Task: estimate the HSE result for PdRhO4 (P21/c, No. 14).
Answer: largest magnitude of the magnetisation integrated over one Rh-centred atomic sphere 0.50 μ_B and largest magnitude of the magnetisation integrated over one O-centred atomic sphere 0.15 μ_B

Q: What does r²SCAN+rVV10 give for K3Ta2AsSe11 (Cc, No. 9)?
A: The hole effective mass along [10−1] is 4.2 m_e, the b-axis hole mass mh,b is 14 m_e and the hole mass along an axis tilted 22° from [101] is 14 m_e.

Q: What does r²SCAN give for TiTaNb2C4 (P2/m, No. 10)?
A: The N(EF) with SOC is 0.34 per eV per atom and the E_coh (SOC) is 7.68 eV/atom.

Task: estimate the r²SCAN result for Rh2MoO6 (P42/mnm, No. 136).
Answer: electron occupation of the 4d subshell per rhodium atom 7.2, Rh 4d-band center vs. EF (occupied states) -2.99 eV, electron occupation of the 4d subshell per molybdenum atom 3.4, Mo 4d-band center vs. EF (occupied states) -5.52 eV, electron occupation of the 2p subshell per oxygen atom 4.8 and O 2p-band center vs. EF (occupied states) -4.83 eV

Q: What does HSE give for ikunolite (Bi4S3) (R-3m)?
A: The theoretical band gap is 0.00 eV.

Q: What does r²SCAN give for Al2Ti5N3 (R-3m, No. 166)?
A: The worst-axis ρ0λ is 29.6 ×10⁻¹⁶ Ω m².

Task: estimate the r²SCAN+rVV10 result for ordered Ba0.5Sr0.5SnSe2 (P2/m, No. 10).
Answer: energy offset between the first and second valence bands 0.37 eV

Q: What does r²SCAN+rVV10 give for BiSbAs (C2/m, No. 12)?
A: The Im ε_inter at ħω = 3 eV is 19 and the Im ε_inter at ħω = 5 eV is 5.6.

Task: estimate the r²SCAN result for Li3TbBi2S6 (C2/m, No. 12) (remark: 4f levels left out).
Answer: ΔE_hull 1 meV/atom, theoretical density 5.14 g/cc and formation energy with SOC -1.219 eV/atom

Q: What does r²SCAN give for NaGeSbO5 (C2/c, No. 15)?
A: The average Bader volume per Na atom is 8.4 Å3, the average Bader volume per Ge atom is 7.7 Å3, the average Bader volume per Sb atom is 8.7 Å3 and the average Bader volume per O atom is 14.8 Å3.

Task: estimate the r²SCAN result for Ag2SiS3 (Cmc21, No. 36).
Answer: shear modulus 14.8 GPa, modulus of elasticity 40.7 GPa, Poisson's ratio ν 0.38, theoretical density 4.42 g/cc, B 54.3 GPa and AU 0.44
Experiment gives Ag2SiS3 (monoclinic, P21/c) a density of 4.3988 g/cm³ (calculated from X-ray cell).

Task: estimate the r²SCAN result for YPt2CuAl (I-4m2, No. 119).
Answer: Vzz(Al) -0.52 ×10²¹ V/m², quadrupole asymmetry parameter for aluminum 0.00, Al quadrupolar coupling constant CQ (absolute value) 1.84 MHz and highest NQR transition frequency for Al 0.553 MHz

Task: estimate the r²SCAN result for CsMg2P3O10 (Pbcn, No. 60).
Answer: heat of formation -2.68 eV/atom

Q: What does r²SCAN+rVV10 give for BaSr2As2 (P-3m1, No. 164)?
A: The ratio of bulk modulus to shear modulus is 1.99, the longitudinal elastic wave velocity (vl) is 3.57 km/s, the vt is 1.96 km/s, the average sound speed v_avg is 2.18 km/s, the Debye temperature is 197 K and the minimal lattice thermal conductivity (k_min) is 0.38 W/(m·K).

Q: What does r²SCAN shifted to the HSE06 gap give for Tl2Ge2O7 (Fd-3m, No. 227)?
A: The n∞ is 2.24, the optical permittivity ε_opt is 5.04, the real refractive index (589 nm) is 2.46, the direct absorption edge (α = 1 μm⁻¹) is 2.20 eV, the theoretical absorption edge offset above Eg is 0.87 eV and the direct absorption edge (α = 10 μm⁻¹) is 2.92 eV.

Task: estimate the r²SCAN result for Mg3Ir2In (Cmmm, No. 65).
Answer: volume per atom 16.5 Å3/atom

Q: What does r²SCAN give for CrRh (Pmma, No. 51)?
A: The 11 component of the elastic stiffness tensor in Voigt notation is 333 GPa, the 12 component of the elastic stiffness tensor in Voigt notation is 78.8 GPa, the 13 component of the elastic stiffness tensor in Voigt notation is 99.4 GPa, the 22 component of the elastic stiffness tensor in Voigt notation is 321 GPa, the 23 component of the elastic stiffness tensor in Voigt notation is 123 GPa and the 33 component of the elastic stiffness tensor in Voigt notation is 336 GPa.

Q: What does r²SCAN give for La2YSc (C2/m, No. 12)?
A: The 44 component of the elastic stiffness tensor in Voigt notation is 29.7 GPa, the 55 component of the elastic stiffness tensor in Voigt notation is 27.1 GPa, the 66 component of the elastic stiffness tensor in Voigt notation is 18.6 GPa, the 15 component of the elastic stiffness tensor in Voigt notation is 2.7 GPa, the 25 component of the elastic stiffness tensor in Voigt notation is 10.1 GPa and the 35 component of the elastic stiffness tensor in Voigt notation is -13.0 GPa.

Task: estimate the r²SCAN result for TiNiSn (Pnma).
Answer: real dielectric function ε1(633 nm) 2.8 and imaginary dielectric function ε2(633 nm) 18

Q: What does HSE give for Y4IrTeSe2 (P2/m)?
A: The theoretical band gap is 0.00 eV.

Q: What does r²SCAN+rVV10 give for C14H19NO5 (P1, No. 1)?
A: The volume per atom is 8.8 Å3/atom.
When it is measured, the volume is 9.53 Å³/atom (296 K, diffraction).

Task: estimate the r²SCAN result for ordered Hf0.5Zr0.5Co (P4/mmm, No. 123).
Answer: heat of formation -0.36 eV/atom

Q: What does r²SCAN give for Sc2OsRh (Fm-3m, No. 225)?
A: The avg. Bader charge (Sc) is 1.55 e, the avg. Bader charge (Os) is -1.78 e and the avg. Bader charge (Rh) is -1.32 e.

Task: estimate the r²SCAN result for Hf2TiAgC (P4/mmm, No. 123).
Answer: volume per atom 16.8 Å3/atom

Q: What does r²SCAN give for Ba5Dy8Zn4O21 (I4/m)?
A: The 11 component of the elastic stiffness tensor in Voigt notation is 235 GPa, the 12 component of the elastic stiffness tensor in Voigt notation is 82.0 GPa, the 13 component of the elastic stiffness tensor in Voigt notation is 71.6 GPa, the 33 component of the elastic stiffness tensor in Voigt notation is 292 GPa, the 44 component of the elastic stiffness tensor in Voigt notation is 43.9 GPa and the 66 component of the elastic stiffness tensor in Voigt notation is 63.7 GPa.

Q: What does r²SCAN give for Mg2TiRh4In (P4/mmm, No. 123)?
A: The average Bader volume per Mg atom is 5.0 Å3, the average Bader volume per Ti atom is 9.5 Å3, the average Bader volume per Rh atom is 21.2 Å3 and the average Bader volume per In atom is 15.8 Å3.

Task: estimate the r²SCAN result for Ba2AsAt (R-3m, No. 166).
Answer: r2SCAN Eg w/o SOC 1.51 eV

Q: What does r²SCAN give for MgPd2Sb (P4/mmm, No. 123)?
A: The width of the energy range where the principal components of Re ε differ in sign is 0.00 eV and the average interband dielectric loss factor ε″ over the 800–2500 nm band is 20.

Q: What does r²SCAN give for ScTi5Ir6 (Immm, No. 71)?
A: The Vzz(Sc) is -1.86 ×10²¹ V/m², the quadrupole asymmetry parameter for scandium is 0.27, the Sc quadrupolar coupling constant CQ (absolute value) is 9.90 MHz and the highest NQR transition frequency for Sc is 2.11 MHz.

Task: estimate the r²SCAN result for Hf2Pt9Sn (P4/mmm) (remark: metallic, and in good metals electrons carry most of the heat).
Answer: ratio of bulk modulus to shear modulus 2.56, longitudinal elastic wave velocity (vl) 4.34 km/s, vt 2.20 km/s, average sound speed v_avg 2.47 km/s, Debye temperature 290 K and minimal lattice thermal conductivity (k_min) 0.76 W/(m·K)

Q: What does r²SCAN+rVV10 give for RbLi2BiI6 (R-3, No. 148)?
A: The heat of formation is -1.08 eV/atom.

Task: estimate the r²SCAN result for KLi6IrO6 (R-3m, No. 166).
Answer: ratio of bulk modulus to shear modulus 1.95, longitudinal elastic wave velocity (vl) 6.16 km/s, vt 3.40 km/s, average sound speed v_avg 3.79 km/s, Debye temperature 528 K and minimal lattice thermal conductivity (k_min) 1.6 W/(m·K)